At the DFT (r2SCAN) level, Ir₅NiSi₄ (space group P3̄m1, no. 164) shows an E_form of -0.64 eV/atom.

At the r²SCAN+U level, MoKRb₂F₆ (space group Fm3̄m, no. 225) shows a theoretical density of 3.72 g cm⁻³ and an energy relative to the most stable decomposition products of -6 meV/atom. Measurements on it find a density of 3.92 g/cm³ (elpasolite, powder).

According to DFT (r2SCAN), ScPtN (space group P4/nmm, no. 129) has a theoretical density of 10.84 g cm⁻³, an energy relative to the most stable decomposition products of 214 meV/atom, a cohesive energy of the solid of 6.09 eV/atom and a DOS at E_F of 0.38 per eV per atom.

According to a study of an altermagnet's splitting in HSE06 (with PBEsol's k-mesh correction), MnNi₂F₆ (space group P4₂/mnm, no. 136) (remark: from a coarse k-mesh) has a HSE06 mean altermagnetic band splitting of 0.060 eV.

At the DFT (PBE) level, La2Co3 (space group P-3m1) shows a largest atomic magnetic moment of 1.45 μ_B, a magnetization of 0.31 T, a magnitude of the spin polarisation P at the Fermi energy of 36 % and an energetic preference for ferromagnetism over the lowest-lying alternative ordering of 0.0 meV per magnetic atom. Measurements on La2Co3 (Cmce) find an ordered moment of 0.35 μB (powder, for Co, neutron diffraction).

According to DFT (r2SCAN), La₂BaS₄ (space group Pm, no. 6) has a theoretical density of 3.87 g cm⁻³ and a cohesive energy of the solid of 5.53 eV/atom. When La2BaS4 (Th3P4 type, I-43d) is measured, the density is 5.09 g/cm³ (X-ray density).

At the DFT (r2SCAN) level, calcium ferrite (CaFe₂O₄) (space group R3m, no. 160) shows a largest atomic magnetic moment of 3.82 μ_B, a magnetization of 0.69 T and an energetic preference for ferromagnetism over the lowest-lying alternative ordering of -144.8 meV per magnetic atom. In experiments on CaFe2O4 (Pnma), the ordered moment is 4 μB (for Fe, 4.2 K).

At the hybrid DFT (HSE06) level, Cs3AgTe (space group P63/mmc) shows a theoretical energy gap of 2.00 eV.

According to DFT (PBE), Th3Co2Si2 (space group Immm) has a volume per atom of 21.1 A^3/atom.

According to DFT (r2SCAN), PdF2 (space group I41/amd) has a theoretical density of 5.34 g cm⁻³, an energy relative to the most stable decomposition products of 70 meV/atom and a cohesive energy of the solid of 3.30 eV/atom. Experimentally, PdF2 (phase not stated) has a cohesive energy of 3.46 eV per atom (heats of formation). Experimentally, PdF2 (tetragonal, P42/mnm) has a density of 5.8 g/cm³.

At the a test of r²SCAN+U's magnetic order (no splitting calculated) level, Co3MnF12 (space group P-1) shows a HSE06 mean altermagnetic band splitting of 0.000 eV.

According to r²SCAN+rVV10, ScCsTe₂ (space group R3̄m, no. 166) has a theoretical min. direct gap of 1.65 eV.